Simulation summary

Pb2SnSe3 (Immm), (100) surface, 8.5 Å film; PBE; calculated band-gap energy 0.95 eV; vs measured: Pb2SnSe3 (alloy, Fm-3m): band gap = 0.1 eV (film, doped, 2 K, infrared Landau-level magneto-spectroscopy)
trigonal TaNbCN (P3m1); PBEsol; electronic DOS in a window of about ±0.4 eV centered on the Fermi energy 0.491 states/eV per atom
rhombohedral HfNbCN (R3m), V_N⁰ defect, 28-atom supercell, referenced to the pure elements; PBE; formation energy 2.03 eV
ZnAsS (Pnma), (010) surface, 3.7 Å film; SevenNet-0 (machine-learned potential); surface energy σ 0.26 J m-2
trigonal InGaNAs(11-20) surface (P3m1), slab thickness = 5.6 Å; PBEsol; VBM depth below vacuum 5.14 eV
hexagonal MnIn2TiO6 (P-6m2); LDA (remark: doubtful); electronic DOS in a window of about ±0.4 eV centered on the Fermi energy 0.334 states/eV per atom; spin polarization near E_F -15.81 %
monoclinic Ga6Al5InAs3Sb9 (Cm); r²SCAN; mean Al–neighbor distance (4 nearest neighbors) 2.619 Å; mean In–neighbor distance (4 nearest neighbors) 2.735 Å
rhombohedral Mg2LaTaO6(11-20) surface (R-3), slab thickness = 8.4 Å; PBEsol; electron affinity χ 2.25 eV